Computed values

ZnAgBa4 in P4/mmm by r2SCAN meta-GGA => phonon resistivity ρ_ph perpendicular to c at T = 300 K 72.21 micro-ohm cm, phonon-limited electrical resistivity ρ_c at 300 K 78.88 micro-ohm cm, λ_e-ph 0.617, conduction-electron mean free path at 300 K 3.624 nm
CsIn4I5 in I4/m by rev-vdW-DF2 (remark: doubtful: it includes the strain energy of another functional's geometry) => ΔE_f -0.91 eV atom⁻¹
In4MgAgLa in P4/mmm by HSE06 hybrid DFT => K_0 53 GPa
FeScB2O6 in R-3 by PET-OMat-S (machine-learned potential) (remark: not the ground state; without LO-TO splitting) => highest-frequency Γ mode without LO–TO splitting 1190 1/cm
SnLa3O in Pm-3m, -0.8% equibiaxial strain in (001) by HSE06 hybrid DFT => lowest ω_opt(Γ) (< 0 if imaginary) 93.90 1/cm
VTi2W3 in P4/mmm by DFT (PBEsol) => volume 15.1 Å^3/atom
InLiRb2Br2Cl4 in P-1 by r2SCAN+D4 (remark: doubtful: it includes the strain energy of another functional's geometry) => ΔE_f -1.89 eV atom⁻¹
calcium wolframate in I41/a, [001] axis strained uniaxially by +2% by MACE-MPA-0 (machine-learned potential) => volume 13.9 Å^3/atom [expt.: unstrained CaWO4 (I41/a): volume = 13.04 Å³/atom (298 K, diffraction)]
Hg2SiGeTe2 in Pm by DFT-LDA => volume 24.4 Å^3/atom
ScZrLa2Ge2 in Immm by HSE06 hybrid DFT => density of states within about 0.2 eV of the Fermi energy 0.969 states/eV per atom
LiAlC2O6 in R-3 by DFT (PBEsol) => elastic constant C33 120.6 GPa, elastic constant C44 24.18 GPa, VRH Poisson's ratio 0.232, longitudinal wave speed c_L in a polycrystal 7.294 km s⁻¹, speed of sound (shear waves, polycrystal) 4.309 km s⁻¹, Debye temperature derived from elastic moduli 691.5 K
InSc4YN6 in Pm by HSE06 hybrid DFT => average distance from Sc to its 6 nearest neighbors 2.266 angstrom, average distance from Y to its 6 nearest neighbors 2.354 angstrom
Pb2TeBr2 in R-3m by DFT-LDA => elastic constant C13 17.41 GPa, elastic constant C33 27.72 GPa, elastic constant C44 13.09 GPa, VRH Poisson's ratio 0.289
GaAl2As3 in Imm2, at 3 GPa by optB86b-vdW => theoretical VBM–CBM gap 1.38 eV
SnHgAg2S2Se2 in C2 by DFT (PBEsol) => volume 25.5 Å^3/atom
MoZnF6 in R-3 by evGW0@r2SCAN => theoretical VBM–CBM gap 4.08 eV